Hf1 O4 Sn1 in P2_1/c / r2SCAN / calculated band gap 3.33 eV
Heusler Co2MnTi in Fm-3m / PBE / near-Fermi-level density of states (DOS, window half-width ≈ 0.4 eV) 0.559 states/eV per atom / spin polarization around the Fermi energy 48.54 % / largest local spin magnetic moment μ_spin 3.114 Bohr magnetons
Co1 Fe2 N1 Rh1 in P4/mmm, superlattice with a 2 + 2 repeat / PBE / near-Fermi-level density of states (DOS, window half-width ≈ 0.4 eV) 1.017 states/eV per atom / spin polarization around the Fermi energy -32.25 % / largest local spin magnetic moment μ_spin 2.627 Bohr magnetons
Al1 As1 Ga1 P1 in Pmm2, superlattice with a 3 + 3 repeat / MACE-MPA-0+D3(BJ) (machine-learned potential) / mean atomic volume 21.5 Å3/atom
tungsten diselenide, 2D sheet, bilayer, parallel stacking, Se above a hollow site / rev-vdW-DF2 / bilayer E_bind per unit area 0.330 J m⁻²
C2 Nb1 Sb1, 2D sheet, 2L, θ = 180°, Sb atop Nb / PBE+D3(BJ) / unit cell dimension a 3.418 Å / ⟨dNN⟩ 2.102 Å / thickness d from the bottommost to the topmost atom 9.735 Å / spacing d between monolayer centers in the bilayer 6.104 Å
Mo1 Se1 Te1, 2D sheet, bilayer, 0° twist, Te atop Mo / r2SCAN (remark: doubtful) / IP 5.68 eV
F2 Nb1 S1 in P4/mmm / PBEsol / density ρ 3.520 g/cc / ⟨dNN⟩ 2.105 Å / unit cell dimension a 4.052 Å / c-axis lattice parameter 4.682 Å / mean Nb–neighbor distance (4 nearest neighbors) 2.026 Å
Co1 Fe1 Ni1 in Pmc2_1, superlattice with a 2 + 2 repeat / PET-OMat-S (machine-learned potential) / mean atomic volume 11.1 Å3/atom
Br1 Cl1 I2 K4 in P2_1/m, superlattice with a 2 + 2 repeat / LDA / reciprocal of the direction-averaged inverse hole effective mass 0.977 m_0
S4 Sn1 Zr1 in P3m1 / RPBE / reciprocal of the direction-averaged inverse hole effective mass 0.827 m_0
niobium dioxyfluoride in P4/mmm / GW (G₀W₀@PBE) / calculated band gap 2.10 eV [expt.: NbO2F (alloy, Pm-3m): band gap 3.29 eV (UV-vis diffuse reflectance)]
MnFe6Co in Amm2 / PBEsol / mean atomic volume 10.8 Å3/atom
ScInGa2O6 in R3, 1 + 1 superlattice / revPBE (remark: doubtful: it includes the strain energy of another functional's geometry) / heat of formation -1.98 eV per atom
Ge1 Hf1 Si1 in F222 / revPBE / heat of formation -0.43 eV per atom
rutile (titania) / PBEsol / relative permittivity εr (electronic contribution, averaged over directions) 7.958 / orientationally averaged refractive index in the long-wavelength limit 2.821 [expt.: electronic permittivity 7.3 (rutile, square of refractive index), refractive index 2.903 (rutile, at 589 nm, higher of two principal indices)]
Nb1 S3 Se2 Ta2 Te3 W1 in P3m1, superlattice with a 1 + 1 repeat / rVV10 / near-Fermi-level density of states (DOS, window half-width ≈ 0.4 eV) 0.634 states/eV per atom
In1 N1 Ti2 in P6_3/mmc / r2SCAN / mean atomic volume 14.4 Å3/atom
Cd1 Hg2 S4 Zn1 in P3m1, superlattice with a 1 + 1 repeat / PBEsol / mean atomic volume 23.7 Å3/atom
Ni1 Pt1 Se2, 2D sheet, 2L, θ = 180°, Se atop Pt / PBE+D3(BJ) (remark: doubtful) / work function Φ 5.03 eV
CsSnBrI2 perovskite in P4/mmm / PBEsol / Hill-averaged shear modulus GH 8.68 GPa / Hill Young's modulus EH 22.55 GPa / single-crystal elastic constant C11 45.59 GPa / single-crystal elastic constant C12 4.46 GPa / single-crystal elastic constant C13 5.24 GPa / single-crystal elastic constant C33 47.37 GPa
Ge1 S1 Sb2 Te3, 2D sheet / HSEsol (remark: doubtful) / electron affinity 4.31 eV
Pd2AgSn in Fm-3m / r2SCAN (remark: doubtful: it includes the strain energy of another functional's geometry) / heat of formation -0.37 eV per atom
molybdenum(IV) sulfide, 2D sheet, two monolayers stacked with a 180° twist, sulfur above sulfur / HSE06 / calculated band gap 2.13 eV
Se1 Te1 Zr1, 2D sheet, 180°-twisted bilayer with Te in the hollow position / PBE (remark: doubtful: the smearing may have much effect on the result) / calculated band gap 0.21 eV
InGaSeTe, sheet, two layers, turned 180°, Te over In / MACE-MPA-0+D3(BJ) (machine-learned potential) / bilayer E_bind per unit area 0.281 J m⁻²
Ir1 Ni1 Ru2 in I4/mmm / PBE / heat of formation 0.08 eV per atom
BST50 in P4/mmm, superlattice with a 1 + 1 repeat / PBE / conduction-band effective mass 0.58 m_0
Al4 As1 P2 Sb1 in I-4 / PBEsol / reciprocal of the direction-averaged inverse hole effective mass 0.373 m_0
Cd1 Mg3 S2 Se2 in Cm, superlattice with a 1 + 1 repeat / PBEsol / heat of formation -1.12 eV per atom
ZrSnS2Se2 in P3m1 / rev-vdW-DF2 / mean atomic volume 24.6 Å3/atom
C2 Si1 Sn1 in P-4m2 / HSE06@PBE / calculated band gap 1.93 eV